Calculated properties

With GGA-PBEsol, we obtain for ScBiO4 (C2/c, no. 15) a heat of formation of -1.99 eV/atom.
Calculations on CuAu-ordered CuInS2 (P-4m2, no. 115) with r2SCAN meta-GGA yield a heat of formation of -0.66 eV/atom. As measured, CuInS2 (I-42d) has a formation enthalpy of -222 kJ/mol (give or take 0.034, from 902 to 1,110 K, by Knudsen-cell mass spectrometry).
With r²SCAN+D3(BJ), we obtain for ScBiO3 (C2/m, no. 12) a heat of formation of -2.58 eV/atom.
Calculations on NbAuAg (Cmme) with SevenNet-0 (machine-learned potential) (remark: doubtful: it relaxed to a cell whose proportions differ from the given one's by over 8%) yield a heat of formation of -0.09 eV/atom.
Calculations on ordered ZnSn0.5Ge0.5P2 (I-4, no. 82) with HSE06 hybrid DFT yield a heat of formation of -0.26 eV/atom.
With OFR2, we obtain for YRh2B2 (Fddd) (remark: doubtful: it includes the strain energy of another functional's geometry) a heat of formation of -0.73 eV/atom.
With optB88-vdW, we obtain for WHf3S8 (P-6m2) a heat of formation of -1.45 eV/atom.
With GGA-PBEsol, we obtain for Sc3IrIn2Al3 (P-62m, no. 189) a heat of formation of -0.64 eV/atom.
With GGA-PBEsol, we obtain for ordered In0.5Ga0.5Sn (P4/mmm, no. 123) a heat of formation of 0.01 eV/atom.
Calculations on Zn2AuCu (P4/mmm, no. 123) with r²SCAN+D3(BJ) yield a heat of formation of -0.16 eV/atom.
With WC, we obtain for NbRu2RhAl2 (P4mm, no. 99) a heat of formation of -0.65 eV/atom.
Calculations on CuS (F-43m, no. 216) with OFR2 yield a heat of formation of -0.28 eV/atom. As measured, CuS (covellite, P63/mmc) has a formation enthalpy of -53.1 kJ/mol (298.15 K).